crystal, symmetry, functional, result, expt.
BaSr2Mg, I4/mmm, r²SCAN, 5p orbital population per Ba atom (occupied states) 6.0; barycentre of the filled part of the Ba 5p band referenced to the Fermi energy -14.34 eV, -
monoclinic ClF6K3, P2_1/c, r²SCAN shifted to the HSE06 gap, threshold energy for direct absorption of 1 per micrometer 4.82 eV; computed blueshift of the absorption onset from the bandgap 0.03 eV; threshold energy for direct absorption of 10 per micrometer 4.90 eV; optical absorption coefficient for vertical transitions at a wavelength of 589 nm 0.00 per μm; theoretical maximum power conversion efficiency of a 0.5 μm thick solar cell from direct absorption 0.0 %, -
monoclinic Ag2Ca5N2, C2/m, r²SCAN+rVV10, "mean ε2 over 800–2500 nm (interband only, no Drude term) 13", -
MgFe(SeO4)2, I-4m2, r²SCAN+U, net spin moment 0.0 μ_B/atom, -
orthorhombic BiCoO3, Pnma, r²SCAN+U, computed smallest valence-to-conduction band separation at the same k-point 1.13 eV; computed E_gap with SO coupling 1.03 eV, "BiCoO3 (tetragonal perovskite, P4mm): band gap 1.7 eV (powder, soft X-ray emission and absorption)"
tetragonal Cd4S2SeTe, I-42m, r²SCAN+rVV10, atomic volume 28 A^3/atom, -
orthorhombic CuF6FrSc, Imma, r²SCAN, net spin moment 0.0 μ_B/atom, -
CaNiGa3Ge, I4mm, r²SCAN, Re εr at 633 nm wavelength -0.54; Im(ε) at 633 nm 30, -
monoclinic LiSe4V2, C2/m, r²SCAN, V–Se nearest-neighbor distance 2.49 Å; Li–Se nearest-neighbor distance 2.64 Å, -
rhombohedral AgO8S2Sb, R-3, r²SCAN, modulus of rigidity (G) 17.1 GPa; Young's modulus of elasticity 45.6 GPa; Poisson ratio (ν) 0.33; crystallographic density Dx 4.55 g/cm3; inverse volume compressibility 42.5 GPa; universal anisotropic index 1.1, -
C2H2CdIN3S, Pbcn, HSE, computed bandgap 4.4 eV, -
Hg2Mo2O7, P2/c, r²SCAN, atomic volume 15 A^3/atom, -